hcp Tb (P63/mmc): calculated and measured properties

### C33
| source | value | notes |
|---|---|---|
| DFT-PBEsol | 85.5 GPa | calculated |
| AM05 | 86 GPa | calculated |
| vdW-DF-cx | 87.2 GPa | calculated |
| RPBE | 76.2 GPa | calculated |
| LAK | 80.8 GPa | calculated |
| DFT (LDA) | 85.7 GPa | calculated |
| BLYP | 73.9 GPa | calculated |
| DFT-PBE | 80.4 GPa | calculated |
| rev-vdW-DF2 | 85.8 GPa | calculated |
| DFT-r2SCAN | 78.2 GPa | calculated |
| vdW-DF2 | 78 GPa | calculated |
| optB86b-vdW | 86.5 GPa | calculated |
| vdW-DF3-opt2 | 86.2 GPa | calculated |
| r2SCAN+rVV10 | 85.8 GPa | calculated |
| lab | 74.4 GPa | single crystal |
| lab | 72.25 GPa | α, hcp, single crystal, 300 K, adiabatic |
| lab | 73.3 GPa | 295 K, measured values compiled by Hearmon |
| lab | 74.39 GPa | α, close-packed hexagonal, single crystal, 300 K |

### Net moment
| source | value | notes |
|---|---|---|
| DFT-r2SCAN | 6.684 μB/atom | calculated |
| DFT (LDA) | 5.885 μB/atom | calculated |
| DFT-PBEsol | 5.947 μB/atom | calculated |
| lab | 9.34 μB | saturation moment per atom, magnetization |
| lab | 9.25 μB | saturation moment per atom |
| lab | 9.24 μB | saturation moment per atom, extrapolated to 0 K |
| lab | 9.3 μB | saturation moment per atom, hcp |

### Density
| source | value | notes |
|---|---|---|
| DFT-PBEsol | 9.082 g/cm³ | calculated |
| DFT-r2SCAN | 8.08 g/cm³ | calculated |
| lab | 8.272 g/cm³ | 293 K |

### C12
| source | value | notes |
|---|---|---|
| BEEF-vdW | 22.4 GPa | calculated |
| LAK | 26.6 GPa | calculated |
| DFT-PBE | 19.5 GPa | calculated |
| DFT (LDA) | 22.2 GPa | calculated |
| RPBE | 18.4 GPa | calculated |
| vdW-DF2 | 22.8 GPa | calculated |
| rev-vdW-DF2 | 23.1 GPa | calculated |
| AM05 | 21.2 GPa | calculated |
| DFT-PBEsol | 22 GPa | calculated |
| rVV10 | 23.5 GPa | calculated |
| BLYP | 20.3 GPa | calculated |
| MS2 | 20.5 GPa | calculated |
| DFT-r2SCAN | 25.9 GPa | calculated |
| optB88-vdW | 23.9 GPa | calculated |
| lab | 25 GPa | single crystal |
| lab | 24.32 GPa | α, hcp, single crystal, 300 K, adiabatic |

### Shear modulus
| source | value | notes |
|---|---|---|
| DFT-r2SCAN | 26.8 GPa | calculated |
| optB86b-vdW | 24.4 GPa | calculated |
| vdW-DF2 | 21.5 GPa | calculated |
| MS2 | 25.4 GPa | calculated |
| RPBE | 23.6 GPa | calculated |
| rev-vdW-DF2 | 24.2 GPa | calculated |
| DFT-PBE | 23.5 GPa | calculated |
| optB88-vdW | 23.6 GPa | calculated |
| DFT (LDA) | 23.7 GPa | calculated |
| revTPSS | 25.4 GPa | calculated |
| BEEF-vdW | 23.8 GPa | calculated |
| revPBE+D3 | 25.3 GPa | calculated |
| DFT-PBEsol | 24.6 GPa | calculated |
| vdW-DF3-opt2 | 24.3 GPa | calculated |
| lab | 22.1 GPa | hcp |

### Band gap
| source | value | notes |
|---|---|---|
| DFT (LDA) | 0.00 eV | calculated |
| DFT-PBE | 0.00 eV | calculated |
| DFT-PBEsol | 0.00 eV | calculated |
| DFT-r2SCAN | 0.00 eV | calculated |
| lab | 0 eV | a metal, no gap |